When tetragonal ordered SrHf0.5Zr0.5O3 [P4/mmm, No. 123] is calculated with DFT (PBEsol), the V/N is 14 Å³ per atom.
When hexagonal SrHfSi3O9 [P-6c2, No. 188] is calculated with MACE-MPA-0 (machine-learned potential), the V/N is 14 Å³ per atom.
We ran rev-vdW-DF2 on orthorhombic Al3B5N8 [Pmm2, No. 25] and found that its V/N is 11 Å³ per atom.
In experiments on unstrained LaAlO3 (Pm-3m), the volume is 11.11 Å³/atom (diffraction). When cubic perovskite LaAlO3 ((110) in-plane biaxial strain of -1.5%) is calculated with SCAN, the V/N is 11 Å³ per atom.
When Y2Si2O5Se2 [I4/mmm] (at 4 GPa) is calculated with optB88-vdW, the V/N is 14 Å³ per atom.
We ran PET-OMAD-S (machine-learned potential) on hexagonal ordered Ba0.5Sr0.5TiS3 [P-6m2, No. 187] and found that its V/N is 21 Å³ per atom.
In the lab, YH2 (Fm-3m) shows a volume of 12.02 Å³/atom (diffraction). We ran r2SCAN meta-GGA on fcc YH2 and found that its V/N is 12 Å³ per atom.
When monoclinic ordered In0.75Al0.25N [Cm, No. 8] is calculated with r2SCAN meta-GGA, the V/N is 14 Å³ per atom.
Experimentally, SiC (R3m) has a volume of 10.36 Å³/atom (diffraction). We ran rev-vdW-DF2 on rock-salt SiC and found that its V/N is 8 Å³ per atom.
When monoclinic Pt3Ag5 [Pm, No. 6] is calculated with SevenNet-0 (machine-learned potential), the V/N is 17 Å³ per atom.
We ran DFT (PBE) on tetragonal FePtPd3Ni3 [P-4m2, No. 115] and found that its V/N is 13 Å³ per atom.
When unstrained Sr3Ru2O7 (I4/mmm) is measured, the volume is 12.96 Å³/atom (diffraction). When tetragonal Sr3Ru2O7 (under uniaxial strain of -1.2% in the [001] direction) is calculated with MACE-MPA-0 (machine-learned potential), the V/N is 13 Å³ per atom.